Calculated properties

Within HSE06, Hf2 N2 Zr1 (R-3m, rhombohedral) is found to have a V/N of 14.0 A^3/atom. LaZr3N4 (Pm-3m) was studied in PBEsol, where its formation energy per atom equals -1.56 eV per atom. Within r2SCAN, Al2 N1 P1 (Pmn2_1, orthorhombic) (remark: without LO-TO splitting) is found to have an ω_max(Γ) of 641 1/cm. Within r2SCAN, Mg1 S4 W1 (P2/c, monoclinic) (-1.5% isotropic strain within the (100) plane) is found to have a total energy per atom referenced to zero strain of 3.501 meV atom⁻¹ and an avg. in-plane stress (+ = tension) of -1.833 GPa. Within Stillinger-Weber (force field), Hg2 Se1 Te2 Zn1 (Imm2, orthorhombic) (-3.6% axial strain in the [100] direction) is found to have a total energy per atom referenced to zero strain of 3.424 meV atom⁻¹ and a σ_uniaxial (tensile > 0) of -1.004 GPa. In5AlP6 (P3m1) was studied in r2SCAN+rVV10, where its hole effective mass m_h* harmonically averaged over directions equals 0.254 m_e. C4 Mo1 Ti6 V1 (R3m, rhombohedral) was studied in SOGGA, where its formation energy per atom equals -0.60 eV per atom. ordered Mg2Si0.5Ge0.5O4 (I-4, tetragonal) was studied in r2SCAN, where its crystallographic density D_x equals 3.313 g/cm3, its average nearest-neighbour interatomic distance equals 1.772 angstrom, its length of lattice vector a equals 7.026 angstrom, its c equals 6.618 angstrom, its avg. distance from Si to its 4 NNs equals 1.643 angstrom and its avg. distance from Ge to its 4 NNs equals 1.753 angstrom. Within r2SCAN, Br1 Mg1 N1 Sr1 (R-3m, rhombohedral) is found to have a formation energy per atom of -1.29 eV per atom. Within PET-OMat-S+D3(BJ) (machine-learned potential), ordered InP0.75Sb0.25 (Amm2, orthorhombic) (remark: without LO-TO splitting) is found to have an ω_max(Γ) of 302 1/cm. Within r2SCAN+D3(BJ), Ga3 Mg5 Sr2 (Amm2, orthorhombic) (remark: doubtful: it includes the strain energy of another functional's geometry) is found to have a mixing energy relative to SrGa4 and SrMg4 in the I4/mmm structure of -121.0 meV atom⁻¹. Rb2CuAgZn2Se4 (C2/m) was studied in HSE06, where its crystallographic density D_x equals 4.714 g/cm3, its average nearest-neighbour interatomic distance equals 2.644 angstrom, its length of lattice vector a equals 14.07 angstrom, its b-axis length equals 6.161 angstrom, its c equals 6.413 angstrom and its angle β between the conventional lattice vectors a and c equals 91.18 °. Within LC-ωPBE, Co1 K2 O4 Y1 (Pm, monoclinic) is found to have a calculated energy band gap of 9.17 eV. Br3 Cs1 Pb1 (R-3c, rhombohedral) was studied in r2SCAN, where its calculated minimum direct energy gap equals 2.301 eV. Within revTPSS, Ni3Ag2Bi (P-6m2) (on the lattice of Ni3In2Bi) is found to have a density of electronic states g(E) within roughly 0.2 eV on either side of the Fermi level of 0.836 states/eV per atom. Within DD-RSH-CAM, Ga1 O1 P1 Se2 Te1 (P1, triclinic) is found to have a calculated energy band gap of 2.61 eV. γ-Mg2GeO4 (+3% axial strain in the [001] direction) was studied in GW (G₀W₀@HSE06), where its calculated energy band gap equals 6.55 eV. In the lab, Mg2GeO4 (spinel, Fd-3m) shows an optical gap of 5.1 eV (film, spectroscopic ellipsometry). Sc6AlN7 (R-3) was studied in PBEsol, where its C44 equals 153.1 GPa, its Poisson's ratio (Hill) equals 0.201, its aggregate compressional wave velocity V_P equals 9.966 km/s, its polycrystalline transverse sound velocity equals 6.096 km/s and its θ_D from the mean sound velocity equals 907.2 K. Au1 Ba2 Co1 N1 (P4/mmm, tetragonal) was studied in optB88-vdW, where its V/N equals 23.4 A^3/atom. Within HSE06, Mg2TeSe (P4/nmm) (2 + 2 superlattice) is found to have a calculated energy band gap of 1.63 eV. Ge1 Pt3 Si2 Ti3 (Imm2, orthorhombic) was studied in r2SCAN, where its formation energy per atom equals -1.04 eV per atom. Hf3 Se2 (I4/mmm, tetragonal) was studied in optB88-vdW (remark: doubtful: it includes the strain energy of another functional's geometry), where its formation energy per atom equals -0.94 eV per atom. Within r2SCAN, Co5 Ni1 Pt3 (P31m, trigonal) is found to have a calculated energy band gap of 0.00 eV. Co4 Fe1 Ti3 (Im-3m, cubic) was studied in r2SCAN+rVV10, where its V/N equals 12.7 A^3/atom. Within RPA@r2SCAN, TiS (P63/mmc) (remark: doubtful: it includes the strain energy of another functional's geometry) is found to have a formation energy per atom of -1.61 eV per atom. In the lab, it shows a formation enthalpy of -269 kJ/mol, or -1.39 eV/atom (hexagonal, 298 K). Al2 Ni1 Ru1 (Fm-3m, cubic) was studied in r2SCAN, where its V/N equals 12.5 A^3/atom. Within r2SCAN, ordered CsCd0.5Zn0.5F3 (Fm-3m, cubic) is found to have a calculated energy band gap of 4.26 eV. In1 Rh1 (R-3m, rhombohedral) was studied in PBEsol+DMFT, where its max. long-lived d moment (PM state) equals 0.071 μB, its maximum equal-time d-shell moment equals 1.139 μB and its quasiparticle mass renormalization equals 1.137. Within MACE-MPA-0 (machine-learned potential), BaBi2ZrO6 (R-3) (remark: without LO-TO splitting) is found to have an ω_max(Γ) of 594 1/cm. Within PBEsol, As1 Nb1 (I4_1md, tetragonal) is found to have a V/N of 17.1 A^3/atom. When As1 Nb1 (I41md) is measured, the volume is 17.39 Å³/atom (diffraction). r-BN (R3m, rhombohedral) (+2% isotropic strain within the (0001) plane) was studied in HSE06, where its calculated energy band gap equals 5.24 eV. Measurements on unstrained BN (3-layer polytype, R3m) find an optical gap of 5.95 eV (8 K, micro-photoluminescence). Cd1 Cs2 O4 Zn2 (C2/m, monoclinic) was studied in PBEsol, where its formation energy per atom equals -1.30 eV per atom.